{"compound": "tetragonal Ti4CrS4", "space_group": "I4/m", "system": "fixed V4CrS4 cell", "method": "optPBE-vdW", "theoretical E_gap [eV]": 0.00}
{"compound": "orthorhombic MgPb3Se2Te2", "space_group": "Cmmm", "method": "DFT-HSE06", "theoretical E_gap [eV]": 0.73}
{"compound": "monoclinic TiTaNiAl5", "space_group": "P2", "method": "HSE03", "theoretical E_gap [eV]": 0.00}
{"compound": "cubic Pt7Al", "space_group": "Fm-3m", "system": "ε_[111] = +1%, uniaxial", "method": "DFT-HSE06", "theoretical E_gap [eV]": 0.00}
{"compound": "hexagonal Na2AgAuS2", "space_group": "P-6m2", "method": "HSE12s", "theoretical E_gap [eV]": 0.00}
{"compound": "Ga4AsBi3", "space_group": "P-43m", "method": "DFT-HSE06", "theoretical E_gap [eV]": 0.00}
{"compound": "tetragonal RuCu3Al5", "space_group": "I-4m2", "method": "DFT-HSE06", "theoretical E_gap [eV]": 0.00}
{"compound": "rhombohedral Ni3AgCu2Sn2", "space_group": "R3m", "method": "DFT (LDA)", "theoretical E_gap [eV]": 0.00}
{"compound": "tetragonal CrHfF6", "space_group": "I4/mmm", "system": "ferromagnetic (101) planes stacked antiferromagnetically", "method": "DFT-HSE06", "theoretical E_gap [eV]": 4.18}
{"compound": "tetragonal zinc selenate (ZnSeO4)", "space_group": "I41/a", "system": "ε_[100] = +1.5%, uniaxial", "method": "rev-vdW-DF2", "theoretical E_gap [eV]": 1.95}
{"compound": "orthorhombic Ag3Pd3InSb", "space_group": "Imm2", "system": "(010) in-plane biaxial strain of +2.4%", "method": "DFT-HSE06", "theoretical E_gap [eV]": 0.00}
{"compound": "orthorhombic tin monoxide (SnO)", "space_group": "Pmn21", "system": "(100) biaxial strain, ε∥ = -1.5%, ε⊥ = 0", "method": "RS-DDH", "theoretical E_gap [eV]": 2.01, "lab value": "unstrained SnO (P4/nmm): band gap = 0.7 eV"}
{"compound": "scheelite-type YVO4", "space_group": "I41/a", "system": "-4.5% uniaxial strain along [001], other dimensions held", "method": "DFT-HSE06", "theoretical E_gap [eV]": 4.49, "lab value": "unstrained YVO4 (I41/amd): band gap = 3.8 eV"}
{"compound": "NbPt3", "space_group": "I4/mmm", "method": "PBEsol+DMFT", "theoretical E_gap [eV]": 0.00}
{"compound": "CsCl-type CoSi", "space_group": "Pm-3m", "system": "spins alternating (001) planes", "method": "DFT-HSE06", "theoretical E_gap [eV]": 0.00}
{"compound": "rhombohedral TiNb3W3Al", "space_group": "R3", "system": "ε_[11-20] = +0.75%, uniaxial", "method": "r2SCAN+D3(BJ)", "theoretical E_gap [eV]": 0.00}